Computed values

Cd26FeS27 [Fm-3m] | HSE06 hybrid DFT (remark: doubtful: a hybrid seldom loses a moment, so this one has probably kept a false state from its start) | theoretical largest gap near E$_F$: 1.926 eV | theoretical electronic gap between occupied and empty levels: 1.926 eV | maximum spin magnetic moment on a single atom: 0.000 Bohr magnetons
defect chalcopyrite HgAl$_2$S$_4$, Cd atom occupying an Al lattice site (site 1 of 2), on 1 of 10 sublattice sites | HSE06 hybrid DFT | theoretical largest gap near E$_F$: 2.744 eV | theoretical electronic gap between occupied and empty levels: 0.000 eV | net magnetic moment of the simulation cell (spin only): 1 Bohr magnetons | maximum spin magnetic moment on a single atom: 0.110 Bohr magnetons
BaB$_6$ [No. 221] | HSE12 | theoretical largest gap near E$_F$: 0.759 eV | theoretical electronic gap between occupied and empty levels: 0.759 eV
Li2SnI4 [P-1], Ga substituting for Sn, 1 in 5 | mBEEF (remark: doubtful: the cells may differ in a second way, such as a distortion that only some of them made, so their differences needn't come from the stated change) | theoretical largest gap near E$_F$: 1.869 eV | theoretical electronic gap between occupied and empty levels: 0.000 eV
W$_3$MoSe$_2$Te$_6$ [No. 187] | HISS+SOC | theoretical largest gap near E$_F$: 0.330 eV | theoretical electronic gap between occupied and empty levels: 0.330 eV
RbMgIrCl$_6$ [No. 149], neutral interstitial Rb, supercell of 27 atoms | TASK | theoretical largest gap near E$_F$: 2.270 eV | theoretical electronic gap between occupied and empty levels: 0.000 eV
Pm$_2$O$_3$ [No. 164] | r2SCAN meta-GGA (remark: 4f levels left out) | theoretical largest gap near E$_F$: 4.334 eV | theoretical electronic gap between occupied and empty levels: 4.334 eV
ZnTe [No. 216], Sc atom occupying a Zn lattice site, on 1 of 16 sublattice sites | DSH (remark: doubtful: the run may have ended in a false, metastable or unconverged electronic or spin state) | theoretical largest gap near E$_F$: 2.238 eV | maximum spin magnetic moment on a single atom: 0.030 Bohr magnetons; vs observed: undoped ZnTe (F-43m): band gap = 2.26 eV